DFT results

rSCAN gives ZnPbTe2 (R3m) (under biaxial strain of -1% in the (0001) plane) a direction-averaged hole mass mh (harmonic mean) of 0.418 mₑ.
rVV10 predicts that C28H24N2O4S4 (P-1) (P = 1.5 GPa) (remark: doubtful: the cell isn't fully relaxed) has a V/N of 9.3 Å³ per atom. Experiment gives C28H24N2O4S4 (P-1) at ambient pressure a volume of 10.78 Å³/atom (296 K, diffraction).
PET-OMAD-S (machine-learned potential) predicts that Ga2AuCuLa (I-4m2) has a modulus of rigidity (Hill average) of 16.39 GPa, a polycrystalline Young's modulus (Hill) of 46.30 GPa, a C11 of 115.2 GPa, a C12 of 64.15 GPa, a C13 of 77.85 GPa and a C33 of 132.9 GPa.
r2SCAN meta-GGA predicts that Ga4AsBi3 (R3m) has a lattice parameter a of 4.375 Å, a c-axis length of 42.91 Å, a ρ of 6.870 g cm⁻³ and an average nearest-neighbor distance of 2.635 Å.
r2SCAN meta-GGA gives PtRh2Sc3 (P4/mmm) (under biaxial strain of -1% in the (001) plane) (remark: doubtful: the k-mesh, or the interpolation on it, may be too coarse) a density of states N(E) averaged over approximately EF ± 0.2 eV of 0.389 states/eV per atom, a total energy per atom referenced to zero strain of 2.558 meV per atom and an average in-plane normal stress (+ tensile, − compressive) of -2.579 GPa.
MN12-L gives BaMoSbO6 (P312) a density of states N(E) averaged over approximately EF ± 0.2 eV of 0.286 states/eV per atom.
PET-OMat-S (machine-learned potential) gives RuLiC2O6 (R-3) a lowest zone-centre optic mode frequency (negative when imaginary) of 218.9 cm-1.
SevenNet-l3i5 (machine-learned potential) predicts that GaIn5P3Sb3 (Pmm2) (remark: without LO-TO splitting) has a top zone-centre optical mode of 314 cm-1.
r2SCAN meta-GGA predicts that ZrCrSi4C6 (Pmm2) (-3% uniaxial strain along [001], other dimensions held) has a density of states N(E) averaged over approximately EF ± 0.4 eV of 0.146 states/eV per atom, a spin polarization around the Fermi energy of 51.20 %, a maximum local spin moment of 2.058 Bohr magnetons, a total energy per atom referenced to zero strain of 11.25 meV per atom and an applied uniaxial stress (σ > 0 for tension) of -10.48 GPa.
mBJ gives theta-Al2O3 (C2/m) (+2.4% uniaxial strain along [100]) a direction-averaged hole mass mh (harmonic mean) of 4.164 mₑ.
MACE-MPA-0 (machine-learned potential) gives FeLuSr2O6 (Fm-3m) (remark: not the ground state; without LO-TO splitting) a top zone-centre optical mode of 625 cm-1.
HSE06 hybrid DFT gives InAu2PdCo (P3m1) (-1% uniaxial strain parallel to [0001]) a total magnetic moment per atom of 0.00 Bohr magnetons per atom.